Within GGA-PBEsol, Sn at the Ti position (Sn$_{\mathrm{Ti}}$) (site 2 of 2) in ordered Zr$_{0.5}$Ti$_{0.5}$N in Cmmm, orthorhombic (x_Sn = 25%) is found to have a density of states within about 0.4 eV of the Fermi level of 0.326 states/eV per atom. Within r²SCAN, a neutral N monovacancy (V$_{\mathrm{N}}$) in Ti$_3$CN$_2$ in P$\bar{3}$m1, trigonal (24-atom supercell, referenced to the pure elements) is found to have a formation energy of 3.0 eV. Within r²SCAN, Mn at the Ti position (Mn$_{\mathrm{Ti}}$) in α2-GaTi$_3$ (1 out of 18) is found to have a lattice constant a of 5.676 Å, a lattice constant c of 4.608 Å, a mean distance from the doped site to its 12 nearest neighbours of 2.825 Å and a change in volume per atom of -0.483 %. A sheet of CrBr3 in R-3 (2 layers) was studied in GGA-PBEsol, where its theoretical band gap equals 1.4 eV. In experiments on bulk CrBr3 (R-3), the optical gap is 1.48 eV (1.6 K, photoluminescence).